Simulation summary

## GeSiO4 in C2
MACE-MPA-0 (machine-learned potential) results
volume: 16.5 Å³/atom

## Ca2ZrO4 in I4/mmm
HSE06 results
calculated band gap: 4.66 eV

## Fe4N3 in I4/mmm, spins alternating (110) planes
r2SCAN results
density of states within about 0.4 eV of the Fermi level: 0.899 states/eV per atom
spin polarisation near the Fermi level: 13.63 %
largest spin moment on one atom: 2.382 μB

## elemental sulfur in C2/c, -0.75% biaxial strain in the (100) plane
HSE06+D3 results
volume: 27.8 Å³/atom
experiment: unstrained S (Fddd): volume 25.76 Å³/atom (298 K, diffraction)

## Sr2Pd3ZnGa4 in P-4m2, on the lattice of Sr2Au3ZnGa4
PBEsol results
elastic constant C33: 85.65 GPa
elastic constant C44: 19.56 GPa
Poisson's ratio (Hill average): 0.371
longitudinal speed of sound in a polycrystal: 3.581 km/s
transverse speed of sound in a polycrystal: 1.623 km/s
elastic Debye temperature: 198.6 K

## In4BN4As in R3m, at 1 GPa
PBEsol results
volume: 15.2 Å³/atom

## In2BNP2 in Cm
SevenNet-l3i5 (machine-learned potential) results
remark: without LO-TO splitting
highest zone-center phonon: 866 cm-1

## TiNiCu2 in P2_1/m, -1% biaxial strain in the (001) plane
r2SCAN results
density of states within about 0.2 eV of the Fermi level: 0.602 states/eV per atom
energy relative to the unstrained cell: 2.284 meV/atom
mean in-plane stress, positive in tension: -2.938 GPa

## TaGeW2Si2 in Amm2, on the lattice of HfGeW2Si2
r2SCAN results
mean distance to the nearest neighbour: 2.601 Å
mean distance from the Ta site to its 10 nearest neighbours: 2.742 Å

## MgPb2Zn3Te6 in Pmm2
PBEsol results
electron effective mass: 0.28 m_e

## Hf2VIn in P4/mmm
r2SCAN results
calculated band gap: 0.00 eV

## Ca2GeP2 in Cmc2_1
r2SCAN results
hole mass (harmonic mean over directions): 0.268 m_e

## Y4Sb3Bi in Cmmm
PBEsol results
volume: 29.1 Å³/atom

## FeCoPtNi in Pmmm, +1.5% uniaxial strain along [010], other dimensions held
EAM (force field) results
energy relative to the unstrained cell: 1.760 meV/atom
uniaxial stress, positive in tension: 3.173 GPa

## Pd3Co in P63/mmc, +1.5% biaxial strain in the (0001) plane, other dimensions held
PBEsol results
density of states within about 0.2 eV of the Fermi level: 1.439 states/eV per atom
spin polarisation near the Fermi level: -75.85 %
largest spin moment on one atom: 2.100 μB
magnetocrystalline anisotropy (positive for an easy axis): 0.128 meV/atom
magnetocrystalline anisotropy per volume (positive for an easy axis): 1.448 MJ/m³
orbital moment of the most magnetic element: 0.131 μB
experiment: Co0.25Pd0.75 (alloy, Fm-3m): magnetic anisotropy constant 0.07 MJ/m³ (perpendicular film anisotropy Ku = MsHk/2, 50 nm sputtered film on MgO seed, nominal composition, approximate); unstrained Pd3Co (phase not stated): ordered moment 2 μB (for Co, neutron diffraction)

## TaW2N3 in R32
optB88-vdW results
density of states within about 0.2 eV of the Fermi level: 0.475 states/eV per atom